DFT results

cubic sodium tungsten bronze (NaO₃W) by r2SCAN => volumetric mass density 7.27 g/cc, E_hull (compound itself excluded from the hull) 4 meV/atom, cohesive energy Ec 5.80 eV/atom, DOS at EF 0.19 per eV per atom
Al₂CuTc (space group P4/mmm, no. 123), (101) surface plane by r2SCAN => E_surf 2.1 J m⁻²
In₃Se₄ (space group C2/m, no. 12) by r2SCAN+rVV10 => volumetric mass density 5.84 g/cc, E_hull (compound itself excluded from the hull) 32 meV/atom, cohesive energy Ec 3.31 eV/atom
Bi4Ta2O11 (space group P-1) by r2SCAN (remark: without LO-TO splitting) => highest Γ-point phonon frequency 902 cm⁻¹
Tl2ZrTe3 (space group P21/m) by r2SCAN (remark: no self-trapped carrier was found) => EST (electron) 0.00 eV, small electron polaron binding energy on a metal or metalloid site 0.00 eV
monoclinic cobalt metavanadate by r2SCAN+U => cell volume per atom 11 Å3/atom; vs measured: CoV2O6 (C2): volume = 11.12 Å³/atom (diffraction)
Mn10Ge3Si3 (space group Amm2) by r2SCAN => ΔEf -0.3 eV/atom
Al₃VZr₂ (space group R-3m, no. 166) by r2SCAN => bulk modulus B0 119 GPa
K2Ag4S3 (space group C2/m) by r2SCAN+rVV10 => particle elongation (Gibbs–Wulff construction) 1.15, flatness of the crystal's equilibrium form 1.393, largest {hkl} Wulff area fraction 37 %, area-weighted mean surface energy from the Wulff construction 0.46 J m⁻², formation energy of a 5 nm nanoparticle -0.516 eV/atom, particle sphericity from the Wulff construction 0.89
Co₂GaHf₂ (space group P4/mbm, no. 127) by r2SCAN => max. atomic moment 1.23 μB, Js 0.00 T, Fermi-level spin polarization magnitude 0.00 %, energy gain of the FM state over the most stable alternative spin configuration -20 meV per magnetic atom
BaRhAs (space group P63/mmc), face: (0 0 1) by r2SCAN+rVV10 => (001) surface energy (lowest-energy termination) 0.72 J m⁻², work function Φ of the (001) surface (lowest-energy termination) 2.97 eV
AuTa₅ (space group Cmmm, no. 65) by PBEsol => ΔEf 0.0 eV/atom
cadmium chloride (CdCl₂) (space group I-42d, no. 122) by HSE06 => theoretical direct gap Eg^dir 4.47 eV, theoretical band gap with SOC 4.43 eV; vs measured: CdCl2 (R-3m): band gap = 6.4 eV (single crystal, near-normal-incidence reflectance)
AsCa₂NZn (space group P2₁/m, no. 11), (11-2) surface plane by r2SCAN+rVV10 => E_surf 0.9 J m⁻²
Y16Mo15O48Te (space group P-1), (112) surface by r2SCAN+U => E_surf 1.4 J m⁻²
FeNi₁₅O₃₂Si₈ (space group C2/m, no. 12) by r2SCAN+U => modulus of rigidity 108 GPa, modulus of elasticity in tension 278 GPa
Na₂Se₃Sn₂ (space group I2₁3, no. 199), (111) surface plane by r2SCAN+rVV10 (remark: may be polar) => E_surf 0.5 J m⁻²
Mo₂O₆Ta (space group P4₂/mnm, no. 136) by a search for surface states (r2SCAN, from the crystal's gap and with no slab) (remark: with no slab calculated) => theoretical Eg(surface, semilocal) 0.00 eV
HZr₃₆ (space group P3m1, no. 156), no spin by r2SCAN => volumetric mass density 6.42 g/cc, cohesive energy Ec 5.60 eV/atom, DOS at EF 0.787 per eV per atom
CuGaS₄Sn (space group I-4, no. 82) by r2SCAN+rVV10 => cell volume per atom 22 Å3/atom
AlHf₂Si₂ (space group Immm, no. 71), (121) surface plane by r2SCAN => E_surf 1.4 J m⁻²
OsPSc (space group Ima2, no. 46) by r2SCAN => total magnetic moment per atom 0.0 μB/atom
carbon disulfide (CS₂) (space group Cmce, no. 64), hydrogen interstitial by the study of a defect (r2SCAN+rVV10, against HSE06's band edges) => E_form (mid-gap Fermi level, growth conditions favoring the defect) 1.72 eV
Nb10C7 (space group C2/m), dilute Ge solute by r2SCAN => solution energy of Ge on the C site 2.50 eV, solution energy of Ge on the C site at saturation 3.62 eV, change in supercell volume on replacing one carbon atom with germanium 11.9 Å^3
La₁₆O₁₆ReS₈Se₃ (space group Cm, no. 8), (111) surface plane by r2SCAN (remark: perhaps lowered by a distortion) => E_surf 0.7 J m⁻²
Al₄Co₅Tc (space group P4/mmm, no. 123), (105) surface plane by the study of adsorption in BEEF-vdW (on RPBE's structures) => σ_BEEF-vdW(ΔE_ads(O)) 0.23 eV
CsAg3Se2 (space group C2/m) by an optimally tuned hybrid (PBE-based) => tuned short-range Fock exchange fraction α 27.0 %, Wannier spread Ω of the orbital used for tuning 2.97 Å²
FPrS (space group P4/nmm, no. 129) by HSE06 (remark: 4f levels left out) => theoretical direct gap Eg^dir 2.16 eV; vs measured: optical gap = 2.6 eV (tetragonal, PbFCl type, diffuse reflectance)
GaGe₃HfSc (space group Amm2, no. 38) by r2SCAN => modulus of rigidity 71 GPa, modulus of elasticity in tension 173 GPa
BiLa₃O₆ (space group P2₁/m, no. 11) by r2SCAN (remark: with spin-orbit coupling) => E_hull (compound itself excluded from the hull) 47 meV/atom
TaNi (space group Cmcm), (021) surface, no spin by r2SCAN => E_surf 2.7 J m⁻²
C₂GaZr₄ (space group Cmcm, no. 63) by r2SCAN => particle elongation (Gibbs–Wulff construction) 1.01, flatness of the crystal's equilibrium form 1.034, largest {hkl} Wulff area fraction 44 %, area-weighted mean surface energy from the Wulff construction 1.94 J m⁻², formation energy of a 5 nm nanoparticle -0.561 eV/atom, particle sphericity from the Wulff construction 0.91